Simulation summary

- AcAl2 in Fd-3m, (311) face: r2SCAN work function Φ 3.0 eV
- TaInAl2 in I4/mmm: r2SCAN formation energy -0.1 eV/atom
- Cs2Y10Ta2O21 in P21/m: HSE06 calculated Eg (direct) 4.36 eV
- Mg4Rh6PtAs6 in Im-3m, (100) face: r2SCAN surface energy 1.4 J m-2
- Y3Ni2 in C2/m, (001) face: r2SCAN work function Φ 3.4 eV
- Ni2Pt in P21/m: r2SCAN total magnetic moment per atom 0.7 μB per atom
- ScGa3O6 in Pna21: r2SCAN total magnetic moment per atom 0.0 μB per atom
- silicon diselenide in C2/c: HSE06+D3 calculated E_gap 2.2 eV; vs lab value: SiSe2 (phase not stated): band gap = 2.4 eV
- La3YTi2O10 in Pm: r2SCAN calculated E_gap 3.7 eV
- SrLa4Al6O16 in Pm: r2SCAN K0 157 GPa
- AuInO2 in P63/mmc: r2SCAN Wulff-averaged surface energy 0.99 J m-2, area fraction of the dominant facet family in the Wulff shape 66 %, equilibrium morphology flatness 1, equilibrium crystal shape (ECS) elongation 1.67, ECS sphericity 0.90, formation energy of a 5 nm nanoparticle -1.048 eV/atom
- monoclinic WO2 in P21/c: r2SCAN formation energy -2.1 eV/atom; vs lab value: formation enthalpy = -589.9 kJ/mol